Computed values

Calculations on Tm<sub>2</sub>Mo<sub>2</sub>C<sub>3</sub> (space group C2/m) with r²SCAN yield an E<sub>f</sub> of -0.51 eV atom⁻¹.
With r²SCAN, we obtain for Cu<sub>11</sub>Sb<sub>3</sub> (space group Amm2) an E<sub>f</sub> of 0.09 eV atom⁻¹.
Calculations on Lu2FeCo2 (space group Immm) with r²SCAN yield an E<sub>f</sub> of -0.16 eV atom⁻¹.
Calculations on Ba6La2In4O15 (space group Cc) with r²SCAN yield an E<sub>f</sub> of -2.62 eV atom⁻¹.
With r²SCAN, we obtain for Pd<sub>7</sub>Ag (space group Fm-3m) an E<sub>f</sub> of -0.02 eV atom⁻¹.
With HSE06, we obtain for SrCaAl<sub>2</sub>Si<sub>2</sub>N<sub>6</sub> (space group P1) an E<sub>f</sub> of -1.35 eV atom⁻¹.
Calculations on BaBiO(BO3) (space group Pnma) with r²SCAN yield an E<sub>f</sub> of -2.40 eV atom⁻¹.
Calculations on stannite CuZn2GaSe4 (space group I-42m) with HSE06 yield an E<sub>f</sub> of -0.75 eV atom⁻¹.
With r2SCAN+rVV10, we obtain for Zr<sub>4</sub>Cd<sub>2</sub>N (space group Fd-3m) an E<sub>f</sub> of -0.63 eV atom⁻¹.
Calculations on LiEuCu<sub>2</sub>P<sub>2</sub> (space group P-3m1) with r²SCAN yield an E<sub>f</sub> of -0.80 eV atom⁻¹.
Calculations on CdIn<sub>2</sub>Te<sub>4</sub> (space group R-3m) (without spin polarization) with r2SCAN+rVV10 yield an E<sub>f</sub> of -0.38 eV atom⁻¹.
Calculations on Y2NiAlGe5 (space group Amm2) with r²SCAN yield an E<sub>f</sub> of -0.56 eV atom⁻¹.
Calculations on Y5TeSe4 (space group R-3m) with r2SCAN+rVV10 yield an E<sub>f</sub> of -1.94 eV atom⁻¹.
Calculations on r-BS with rev-vdW-DF2 yield an E<sub>f</sub> of -0.46 eV atom⁻¹.
Calculations on Ga<sub>3</sub>AlSb<sub>4</sub> (space group P-43m) with HSE06+D3 yield an E<sub>f</sub> of -0.18 eV atom⁻¹.
With r²SCAN, we obtain for Zr<sub>2</sub>PtAl<sub>3</sub> (space group R-3m) an E<sub>f</sub> of -0.89 eV atom⁻¹.
Calculations on Co<sub>4</sub>Pd<sub>3</sub> (space group R-3m) with r²SCAN yield an E<sub>f</sub> of 0.08 eV atom⁻¹.
With r²SCAN, we obtain for CaYCuAs<sub>2</sub> (space group P6<sub>3</sub>mc) an E<sub>f</sub> of -1.27 eV atom⁻¹.
Calculations on Li<sub>4</sub>TiS<sub>4</sub> (space group I-42m) with r²SCAN yield an E<sub>f</sub> of -1.51 eV atom⁻¹.
With revTPSS, we obtain for C15 YIr2 (space group Fd-3m) an E<sub>f</sub> of -0.74 eV atom⁻¹. As measured, it has a formation enthalpy of -178.2 kJ/mol, or -0.6156 eV/atom (powder, direct synthesis calorimetry at 1473 K).
Calculations on Sc<sub>4</sub>AsTe<sub>3</sub> (space group P6<sub>3</sub>/mmc) with r2SCAN+rVV10 yield an E<sub>f</sub> of -1.46 eV atom⁻¹.
Calculations on Cu<sub>4</sub>CdZnSn<sub>2</sub>S<sub>8</sub> (space group P-42m) with r²SCAN yield an E<sub>f</sub> of -0.55 eV atom⁻¹.
With r2SCAN+U, we obtain for orthorhombic HoFeO<sub>3</sub> an E<sub>f</sub> of -2.91 eV atom⁻¹. As measured, it has a formation enthalpy of -1364 kJ/mol, or -2.828 eV/atom (298.15 K, solid-state electrochemical cells and DSC).
Calculations on LuY<sub>15</sub>Ag<sub>16</sub>Se<sub>32</sub> (space group P1) with HSE06 yield an E<sub>f</sub> of -1.42 eV atom⁻¹.
Calculations on Sr2HfO4 (space group P42/ncm) with r²SCAN yield an E<sub>f</sub> of -3.45 eV atom⁻¹.
Calculations on FeVMoO<sub>7</sub> (space group P-1) with r2SCANh yield an E<sub>f</sub> of -2.15 eV atom⁻¹.
With r2SCAN+rVV10, we obtain for Sb<sub>4</sub>As<sub>3</sub>Te (space group Pm) an E<sub>f</sub> of 0.04 eV atom⁻¹.
With GGA-PBEsol, we obtain for ThAu<sub>2</sub>In (space group Fm-3m) an E<sub>f</sub> of -0.64 eV atom⁻¹.
Calculations on SrNi4As2 (space group R-3m) with r²SCAN yield an E<sub>f</sub> of -0.50 eV atom⁻¹.
Calculations on TiV (space group P2<sub>1</sub>/m) with r2SCAN+rVV10 yield an E<sub>f</sub> of 0.04 eV atom⁻¹.
With r²SCAN, we obtain for BaThCd<sub>4</sub> (space group P6/mmm) an E<sub>f</sub> of -0.31 eV atom⁻¹.
With r²SCAN, we obtain for Gd6MnPo2 (space group P-62m) an E<sub>f</sub> of -0.60 eV atom⁻¹.